Calculated properties

[PBEsol] Cd2Al2O5 (space group R3m): volume per atom = 12 A^3/atom
[PBEsol] K3Ag3SbAs (space group R3m), at 1.5 GPa: volume per atom = 27 A^3/atom
[r2SCAN] VFeCoAg (space group Pmmm) (remark: doubtful: it relaxed to a cell whose proportions differ from the given one's by over 8%): ΔEf = 0.3 eV atom⁻¹
[PBEsol] Ni₄P₂O₉ (space group Pnma, no. 62): net magnetization = 0.4 μB per atom
[LDA] CuNi₂In (space group I-4m2, no. 119), cell parameters taken from PtNi₂In: electronic DOS in a window of about ±0.2 eV centered on the Fermi energy = 0.649 states/eV per atom, average vF = 4.534 10⁵ m/s, highest spin moment of any atom = 0.000 μB
[r2SCAN] K₂Ge₂H₄ICl (space group Pm, no. 6) (remark: doubtful): electron band mass = 0.41 m_e
[r2SCAN] Ta₂FeSi₂ (space group P4/mbm, no. 127), P = 8 GPa: lattice constant a = 5.828 Å, lattice constant c = 4.019 Å, theoretical density = 11.53 g/cm^3, average nearest-neighbor distance = 2.375 Å, min. Fe–1NN distance = 2.244 Å, distance from Fe to its farthest first-shell neighbor = 2.244 Å
[SCAN+rVV10] Sr₄PBiO (space group I4mm, no. 107): computed minimum direct band gap = 1.355 eV
[r2SCAN] CuGeSiP₃ (space group Cm, no. 8): electronic DOS in a window of about ±0.4 eV centered on the Fermi energy = 0.168 states/eV per atom
[HSE06] SiC (space group P3m1), +1.5% shear strain between [11-20] and [0001]: E_onset (α = 10 μm⁻¹) = 5.714 eV, reflectivity at 589 nm = 18.42 %, 589 nm refractive index = 2.504, imaginary part of the refractive index at 589 nm = 0.000, 193 nm refractive index = 3.617, imaginary part of the refractive index at 193 nm = 0.528; vs measured: unstrained SiC (phase not stated): refractive index 2.7 (at 488 nm, 298 K)
[rev-vdW-DF2] N (nitrogen) (space group C222₁, no. 20): E_onset (α = 10 μm⁻¹) = 8.154 eV, reflectivity at 589 nm = 3.114 %, 589 nm refractive index = 1.429, imaginary part of the refractive index at 589 nm = 0.000, 193 nm refractive index = 1.613, imaginary part of the refractive index at 193 nm = 0.000; vs measured: N2 (solid): refractive index 1.22 (4 K)
[PBEsol] NbCoGe (space group Pnma, no. 62), +1.5% uniaxial strain parallel to [001]: electronic DOS in a window of about ±0.4 eV centered on the Fermi energy = 0.623 states/eV per atom, strain energy per atom = 2.310 meV atom⁻¹, uniaxial stress σ (positive in tension) = 3.638 GPa
[HSE06] NbNiPt (space group Pma2, no. 28), cell parameters taken from NbCuNi: electronic DOS in a window of about ±0.4 eV centered on the Fermi energy = 0.836 states/eV per atom
[PBEsol+DMFT] C11b niobium disilicide, +4.5% shear, axes [100] and [001]: computed bandgap = 0.0 eV; vs measured: unstrained NbSi2 (P6222): band gap 0 eV (a metal, no gap)
[r2SCAN] Ba₂In₂O₅ (barium indate) (space group Ima2, no. 46), biaxial ε∥ = +0.5%, (001) plane: electron band mass = 0.27 m_e
[r2SCAN] Cu₂SrSnSe₄ (space group I-42m, no. 121), P = 2 GPa: lattice constant a = 6.761 Å, lattice constant c = 8.353 Å, theoretical density = 5.648 g/cm^3, average nearest-neighbor distance = 2.572 Å, min. Se–1NN distance = 2.491 Å, distance from Se to its farthest first-shell neighbor = 2.523 Å
[PBEsol] Ga₄N₂PAs (space group P3m1, no. 156), P3m1-ordered, unlike-pair fraction 10%: electronic DOS in a window of about ±0.4 eV centered on the Fermi energy = 0.084 states/eV per atom, energy relative to the P3m1 ordering with 40% unlike pairs = -19.79 meV atom⁻¹
[OFR2] Nb₃Ru (space group Cmcm, no. 63): electronic DOS in a window of about ±0.2 eV centered on the Fermi energy = 0.610 states/eV per atom
[PBEsol] Ba₂In₂P₂O (space group I4/mmm, no. 139): electronic DOS in a window of about ±0.2 eV centered on the Fermi energy = 0.487 states/eV per atom
[GLLB-SC] NbSe₂Cl₂, 2D form, uniaxial strain εyy = -1%, y in-plane and ⊥ shortest lattice vector: electron band mass = 1.26 m_e
[HSE06] MgHg5S3Te3 (space group P3m1): computed bandgap = 0.0 eV
[r2SCAN] HfZrSn2O8 (space group Pm) (remark: doubtful): harmonic mean of the directional hole effective masses = 4.870 m_e
[HSE06+D3] AgC6F5 (space group Cmcm), +2.25% shear strain between [001] and [100]: electron band mass = 1.47 m_e
[mTASK] ordered Cs₀.₅Na₀.₅Br (space group P4/nmm, no. 129), biaxial ε∥ = +1.5%, (001) plane: electron band mass = 0.43 m_e
[MACE-MPA-0 (machine-learned potential)] ordered Sc₀.₈Al₀.₂N (space group I4/m, no. 87) (remark: without LO-TO splitting): highest phonon wavenumber at q = 0 (without LO–TO splitting) = 571 cm⁻¹
[r2SCAN] La6As2SbBi3 (space group C2/m), +1% biaxial strain in the (010) plane: distance from Bi to its farthest first-shell neighbor = 3.365 Å, (010) out-of-plane strain = -0.700 %
[PBEsol] Co₃NiGe₄ (space group C2/m, no. 12): volume per atom = 13 A^3/atom
[LDA] Ca3In2O5Se (space group P4/mmm): volume per atom = 16 A^3/atom
[r2SCAN] Hf₅Al₂C₃ (space group R-3m, no. 166): volume per atom = 16 A^3/atom
[HSE06] Cu₄In₂Al₂S₆TeSe (space group P1, no. 1), P = 1.5 GPa: computed minimum direct band gap = 1.901 eV
[LDA] ordered Sn₀.₅₆₂₅Si₀.₄₃₇₅ (space group P3m1, no. 156): computed bandgap = 0.0 eV
[LDA] BiCrCl₆ (space group C2, no. 5), cell parameters taken from BiCrBr₆: electron band mass = 2.64 m_e